Calculated properties

| compound | symmetry | case | method | volume [Å³ per atom] | experiment |
|---|---|---|---|---|---|
| orthorhombic BaSrMgAs2 | Cmc21 | - | r²SCAN | 30.6 | - |
| hexagonal La2O3 | P-3m1 | - | SCAN | 16.3 | La2O3 (Ia-3): volume = 18.62 Å³/atom (diffraction) |
| monoclinic CuCoS2 | P21/m | - | SCAN+rVV10 | 15.9 | - |
| orthorhombic Zr4Mo4Al3Ga | Amm2 | +2.4% biaxial strain in the (001) plane | PET-OMat-S (machine-learned potential) | 18.9 | - |
| orthorhombic La2ZnCu | Amm2 | - | PET-OMat-S (machine-learned potential) | 26.0 | - |
| rhombohedral Sn2Ge3SiN8 | R3m | +1.5% uniaxial strain along [0001] | r²SCAN | 10.8 | - |
| Hf2TiRh3 | P4/mmm | - | DFT-LDA | 15.6 | - |
| monoclinic Al2B2AsP3 | Pm | - | AM05 | 16.1 | - |
| monoclinic Pb2CdO2Cl2 | C2/m | - | optPBE-vdW | 22.8 | - |
| rhombohedral BaSrTe2 | R3m | - | r²SCAN | 40.9 | - |
| orthorhombic BaRhCoAs2 | F222 | - | DFT-LDA | 19.4 | - |
| tetragonal WNi | P4/mmm | - | OFR2 | 13.0 | - |
| tetragonal AlBN2 | P-4m2 | -4.5% uniaxial strain along [100] | r²SCAN | 7.8 | - |
| trigonal Zn6S3Se2Te | P3m1 | +1.5% biaxial strain in the (0001) plane | HSEsol+SOC | 22.1 | - |
| tetragonal Cu2AlGaTe4 | I-4 | - | GGA-PBEsol | 26.8 | - |
| tetragonal NaAgCdGeSe4 | I-4 | - | GGA-PBEsol | 26.8 | - |
| tetragonal ZrTiAu | I4mm | - | GGA-PBEsol | 18.5 | - |
| Au2InSn2Sb | P-4m2 | - | HSE | 25.3 | - |
| Hg2ZnSeTe2 | Cm | - | GGA-PBEsol | 30.2 | - |
| wolframite-type MgMoO4 | P2/c | - | BLYP | 11.7 | MgMoO4 (C2/m): volume = 13.23 Å³/atom (293 K, diffraction) |
| monoclinic YSeO3F | P21/m | +1.5% uniaxial strain along [100] | PET-MAD-S 1.6 (machine-learned potential) | 16.9 | - |
| Sr2TaO4 | I4/mmm | at 2 GPa | TM | 14.4 | - |
| rhombohedral NaKCl2 | R-3m | - | WC | 26.1 | - |
| orthorhombic Ta2Pb2CGe3 | Pmm2 | - | MACE-MPA-0 (machine-learned potential) | 24.3 | - |
| HfW2N2 | Immm | - | r²SCAN | 12.0 | - |
| rhombohedral KMg4Sb3 | R-3m | +3% biaxial strain in the (0001) plane | MACE-MPA-0+D3(BJ) (machine-learned potential) | 29.8 | - |
| FrPb2F5 | I4/mmm | - | HSE | 21.3 | - |
| BP | P-6m2 | -1% uniaxial strain along [1-100] | DFT-LDA | 15.4 | unstrained BP (F-43m): volume = 11.68 Å³/atom (diffraction) |
| Sn2Nb2O7 | C2/m | - | HSE | 14.5 | - |
| monoclinic CaCdAl8O14 | C2 | +0.75% uniaxial strain along [010] | r²SCAN | 12.3 | - |
| HfZrGe2O8 | Cm | - | HSE03 | 12.2 | - |
| tetragonal Sc3Ru2Au | P4/mmm | - | r²SCAN | 17.2 | - |